{"compound": "trigonal In4Te2SeS", "space_group": "P3m1", "system": "-1.5% (0001) biaxial strain", "method": "PBE+D3(BJ)", "average volume per atom [Å^3/atom]": 30.5}
{"compound": "BaMnPBi", "space_group": "I4/mmm", "system": "-3% uniaxial strain along [001]", "method": "MACE-MPA-0 (machine-learned potential)", "remark": "not the ground state", "energy relative to the unstrained structure [meV atom⁻¹]": 5.314, "axial stress under uniaxial loading (tensile positive) [GPa]": -2.127}
{"compound": "L12 TaRh3", "method": "PBEsol", "average volume per atom [Å^3/atom]": 14.2, "lab value": "volume = 14.38 Å³/atom (diffraction)"}
{"compound": "In2SeS", "system": "two-dimensional (2D) nanosheet", "method": "LDA", "valence band maximum below the vacuum level [eV]": 5.75}